At the DFT-PBEsol level, vanadium-site W in C2GaV (#160) (sublattice concentration 1/7) (remark: doubtful) shows a unit-cell parameter a of 3.295 Å and a c lattice constant of 15.61 Å.

According to DFT-PBEsol, a (11-20) slab of ordered Ga0.5Al0.5P (#160) (9.6 Å thin film) has a nearest-neighbor distance averaged over all atoms of 2.339 Å, a slab thickness d between the centres of the outermost atoms of 8.116 Å and a separation of the closest pair of atoms of 2.315 Å.

At the DFT-PBEsol level, a (100) slab of NbW (#65) (8.0 Å thin film) shows a nearest-neighbor distance averaged over all atoms of 2.667 Å, a slab thickness d between the centres of the outermost atoms of 6.308 Å and a separation of the closest pair of atoms of 2.612 Å.

At the r²SCAN+D3(BJ)-ATM level, a (11-20) slab of ordered Sn0.25Ge0.75 (#160) (film thickness: 8.5 Å, termination: H) shows a calculated VBM–CBM gap of 0.90 eV.

At the DFT-PBEsol level, a neutral Sc monovacancy in ordered Sc0.5Ga0.5N (#156) (36-atom supercell, elemental reference states) shows an E_f of 10.06 eV.

At the DFT-PBEsol level, a (11-20) slab of O3-type sodium chromium disulfide (5.3 Å thin film) shows a work function of 3.82 eV.

At the DFT-PBEsol level, Sn3Si2Ge11 (Pm) shows an energy of mixing ΔE_mix (reference states: Sn5Ge11 and Si5Ge11, both in space group Pm) of 12.06 meV/atom.

At the optB86b-vdW level, Se-site Sb in MoSeTe (#187) (sublattice concentration 1/8) shows a calculated largest energy gap near the Fermi level of 0.264 eV and a calculated ε(lowest unoccupied) − ε(highest occupied) of 0.000 eV.

At the LDA (VWN)+SOC level, a (001) slab of face-centered cubic platinum (3.9 Å thin film) shows a density of states within about 0.2 eV of the Fermi energy of 1.599 states/eV per atom.

According to DFT-r2SCAN, N-site C (site 1 of 2) in Ga3N2P (#186) (25% C substitution) has a density of states within about 0.4 eV of the Fermi energy of 0.122 states/eV per atom.

According to DFT-PBEsol, neutral H at an interstitial site in Al2As2InSb (#44) (supercell of 30 atoms) has a calculated largest energy gap near the Fermi level of 0.586 eV and a calculated ε(lowest unoccupied) − ε(highest occupied) of 0.000 eV.

At the DFT-PBE level, the (11-20) surface of In2GaAlN4 (P3m1) (8.4 Å film) shows an E_vac − E_CBM of 4.53 eV.

At the EAM (force field) level, AgAlCu (#12) (remark: doubtful: it relaxed to a cell whose proportions differ from the given one's by over 8%) shows a bulk modulus B of 122 GPa.

According to MACE-MPA-0 (machine-learned potential), NiIr2Si6 (Immm) has a bulk modulus B of 174 GPa.

According to DFT (LDA), a neutral Al antisite on the Co site in Al5Co (#10) (supercell of 36 atoms) has a density of states within about 0.4 eV of the Fermi energy of 0.398 states/eV per atom.

At the DFT-r2SCAN level, spinel Ni3O4 (remark: doubtful: it includes the strain energy of another functional's geometry) shows a formation enthalpy of -1.01 eV atom⁻¹.

According to DFT-PBEsol, GeSiTa (#5) has a separation of the closest pair of atoms of 2.561 Å.

At the DFT-PBE level, B substituting for C (4-fold site) in SnSi2C3 (Imm2) (1 in 15) shows a unit-cell parameter a of 3.217 Å, a cell parameter along the b axis of 9.854 Å, a c lattice constant of 4.666 Å, an average nearest-neighbor distance at the 2-coordinate dopant site of 1.945 Å and an atomic volume change ΔΩ/Ω0 of 1.138 %.

At the DFT-PBEsol level, Ag4AlCu3 (#25) shows a formation enthalpy of 0.00 eV atom⁻¹.

At the optB86b-vdW level, a nanosheet of PS3Ti (#148) (3-layer slab) (remark: doubtful) shows a net magnetic moment μ of 0.13 μ_B/atom.

According to PW91, a (100) film of AgCuIn4 (about 10 Å thick) has a calculated VBM–CBM gap of 0.00 eV.

According to MACE-MPA-0 (machine-learned potential), ScHfCo2In (Cmmm) has a mean atomic volume of 16.7 Å³ per atom.

According to PBE0@PBE, a nanosheet of beta-gallium(II) sulfide (#194) (layer number N = 1) has an IP of 7.16 eV. Experimentally, GaS (P63/mmc) has an ionisation energy of 6.5 eV (ultraviolet photoemission in ultrahigh vacuum).

At the HSE06@PBE level, a (110) slab of sphalerite-type cadmium selenide (6.5 Å thin film) shows an E_vac − E_CBM of 3.89 eV. Experimentally, CdSe (wurtzite, P63mc) has an electron affinity of 4.95 eV (300 K).

At the DFT-r2SCAN level, N-site C in AlAsGaN (#25) (sublattice concentration 1/8) (remark: doubtful: the average over energy may be far from the value at the Fermi level itself, and can even change the other way) shows a density of states within about 0.4 eV of the Fermi energy of 0.142 states/eV per atom.

At the DFT-PBE level, a (100) slab of LaSbTe (#129) (6.6 Å thin film) shows a nearest-neighbor distance averaged over all atoms of 3.151 Å, a slab thickness d between the centres of the outermost atoms of 4.480 Å and a separation of the closest pair of atoms of 3.097 Å.

According to DFT-HSE06, the (110) surface of chalcopyrite CuGaSe2 (I-42d) (7.8 Å film) has an E_vac − E_CBM of 3.57 eV. Experimentally, CuGaSe2 (I-42d) has an electron affinity of 4 eV.

At the PBEsol+D3(BJ) level, HT-clinoenstatite magnesium metasilicate shows a calculated VBM–CBM gap of 4.39 eV. Experiment gives MgSiO3 (enstatite, Pbca) a band gap of 8.8 eV (300 K, normal-incidence specular reflectance).

According to DFT-PBEsol, ordered MgSn0.25Ge0.25Si0.5N2 (#1) has a mean atomic volume of 11.7 Å³ per atom.

According to DFT-r2SCAN, L12 Pd3Pt (Pm-3m) has a bulk modulus B of 209 GPa.

According to DFT-PBE, AuBi2Pt3Sn2 (#156) has a calculated VBM–CBM gap of 0.00 eV.

At the WC level, SnPbSeS (I-4m2) (remark: doubtful: it includes the strain energy of another functional's geometry) shows an energy of mixing ΔE_mix (reference states: SnPbSe2 and SnPbS2, both in space group P4/mmm) of 8.654 meV/atom.